PBE+D3(BJ) gives Al4Te2SeS (P3m1) (+1.5% biaxial strain in the (0001) plane) (remark: without LO-TO splitting) an ω$_{max}$(Γ) of 446 cm-1. Experiment gives AlCuO2 (rhombohedral delafossite, R-3m) a highest zone-centre phonon of 767.2 cm⁻¹ (Raman spectroscopy). SevenNet-0 (machine-learned potential) gives AlCuO$_{2}$ (#156) (remark: without LO-TO splitting) an ω$_{max}$(Γ) of 818 cm-1. PBE+D3(BJ) predicts that CdTeMoO$_{6}$ (#113) (ε$_{biax}$ = +2.4% in the (001) plane, all other strains zero) (remark: without LO-TO splitting) has an ω$_{max}$(Γ) of 933 cm-1. PET-MAD-S 1.6 (machine-learned potential) predicts that Sn2Bi2Te5 (Cm) (remark: without LO-TO splitting) has an ω$_{max}$(Γ) of 125 cm-1. PBE gives NaGe$_{2}$N$_{3}$ (#36) (under uniaxial strain of -2.25% in the [010] direction, other dimensions fixed) (remark: without LO-TO splitting) an ω$_{max}$(Γ) of 883 cm-1. CHGNet 0.3.0 (machine-learned potential) predicts that Al$_{2}$NiPt (#123) (strained +2.25% in shear between [010] and [001]) (remark: without LO-TO splitting) has an ω$_{max}$(Γ) of 331 cm-1. revPBE+U+D4 predicts that Mg2ZnO3 (P-3m1) (+2% biaxial strain in the (0001) plane) (remark: without LO-TO splitting) has an ω$_{max}$(Γ) of 611 cm-1. BLYP predicts that VRuO$_{4}$ (#65) (remark: without LO-TO splitting) has an ω$_{max}$(Γ) of 674 cm-1. PET-OMat-S (machine-learned potential) gives Ni$_{6}$TaGe$_{3}$Si$_{3}$ (#187) (remark: without LO-TO splitting) an ω$_{max}$(Γ) of 404 cm-1. PET-OMat-S (machine-learned potential) predicts that Sn2GeSi3N8 (Pm) (remark: without LO-TO splitting) has an ω$_{max}$(Γ) of 955 cm-1. PET-OMat-S (machine-learned potential) gives HgAc$_{4}$CuGe$_{2}$ (#166) (remark: without LO-TO splitting) an ω$_{max}$(Γ) of 120 cm-1. MACE-MPA-0 (machine-learned potential) gives Li5HfNAs2 (P4/mmm) (remark: without LO-TO splitting) an ω$_{max}$(Γ) of 569 cm-1. PBE+D3(BJ) gives GaB$_{3}$N$_{2}$P$_{2}$ (#44) (-0.8% equibiaxial strain in (010)) (remark: without LO-TO splitting) an ω$_{max}$(Γ) of 1234 cm-1. PBE predicts that ordered InAs$_{0.5}$Sb$_{0.5}$ (#115) (remark: without LO-TO splitting) has an ω$_{max}$(Γ) of 186 cm-1. PET-OMAD-S+D3(BJ) (machine-learned potential) predicts that ordered In$_{0.5}$Ga$_{0.5}$YN$_{2}$ (#111) (remark: without LO-TO splitting) has an ω$_{max}$(Γ) of 606 cm-1. When ZrBaO3 (cubic perovskite, Pm-3m) at ambient pressure is measured, the highest zone-centre phonon is 516 cm⁻¹ (single crystal, infrared reflectivity with Kramers-Kronig analysis). SevenNet-0 (machine-learned potential) gives cubic perovskite ZrBaO$_{3}$ (pressure: 9 GPa) (remark: without LO-TO splitting) an ω$_{max}$(Γ) of 541 cm-1.